DFT results

According to SevenNet-0 (machine-learned potential), AlSc2InN4 (No. 123) has an enthalpy of formation of -1.11 eV atom⁻¹.

At the PBEsol level, RhCo11 (Pmm2) (+4.5% biaxial strain in the (100) plane) shows a magnetization M of 1.54 Bohr magnetons per atom.

According to MACE-MPA-0 (machine-learned potential), Ca4Te3Se (No. 221) has a frequency of the lowest Γ-point optical mode (negative values denote imaginary frequencies) of 56.41 1/cm.

At the MACE-MPA-0 (machine-learned potential) level, FeCrSiGe (No. 4) shows a bulk modulus of 129 GPa.

In experiments on unstrained NaTaO3 (Pm-3m), the volume is 12.15 Å³/atom (diffraction). According to PBE, cubic NaTaO3 (Pm-3m) (-3% uniaxial strain along [001]) has a V/N of 12.4 Å^3/atom.

According to PET-MAD-S 1.6 (machine-learned potential), Ag6AlBi (No. 25) has an enthalpy of formation of 0.06 eV atom⁻¹.

In the lab, unstrained HgS (F-43m) shows a volume of 25.05 Å³/atom (diffraction). At the PET-MAD-S 1.6 (machine-learned potential) level, mercury sulfide (HgS) (No. 186) (biaxially strained by +1.5% in the (0001) plane) shows a V/N of 26.6 Å^3/atom.

According to LDA, Cd6Se5Te (No. 8) (biaxially strained by -0.8% in the (100) plane) (remark: doubtful: the gap is so narrow that the bands may be inverted) has a mh* (harmonic average over directions) of 0.118 m_0.

According to r2SCAN+D4, a sheet of HAlO2 (+2.4% uniaxial strain in its plane, at right angles to a shortest lattice vector, other dimensions held) (remark: doubtful: the differences between the cells may be largely numerical noise or rounding) has a mh* (harmonic average over directions) of 0.762 m_0.

At the HSE03 level, CuGaW2O8 (P2) shows a calculated E_gap of 1.28 eV.

According to PBE+D3(BJ), Zn4S3Te (Cm) (at 4 GPa) has a V/N of 20.5 Å^3/atom.

At the PBEsol level, SnSiGe2O8 (No. 2) (biaxially strained by +1% in the (001) plane) shows an average electron effective mass of 0.21 m_0.